| Crystal | Symmetry | System | Method | Remark | Result | lab value |
|---|---|---|---|---|---|---|
| Li3Au5 | P3m1, No. 156 | - | PET-OMat-S (machine-learned potential) | - | ΔE_f -0.23 eV atom⁻¹ | - |
| Cr2AgTe4 | Fd-3m | -0.5% biaxial strain in the (001) plane | PBEsol | - | cell volume per atom 25.5 Å^3/atom | unstrained Cr2AgTe4 (Fd-3m): volume = 26.25 Å³/atom (diffraction) |
| MnCl2 | C2/m | -2% biaxial strain in the (001) plane | rev-vdW-DF2 | - | lattice constant a 6.180 Å; length of lattice vector b 3.576 Å; lattice constant c 6.245 Å; mass per unit volume 3.211 g/cm³; average nearest-neighbor distance 2.507 Å; shortest Cl nearest-neighbour distance 2.506 Å | unstrained MnCl2 (C19, R-3m): density = 2.977 g/cm³ |
| ordered GeS0.5Se0.5 | - | two-dimensional structure | CHGNet 0.3.0 (machine-learned potential) | doubtful: it relaxed to a cell whose proportions differ from the given one's by over 8%; without LO-TO splitting | highest optical phonon frequency at Γ 235 cm-1 | - |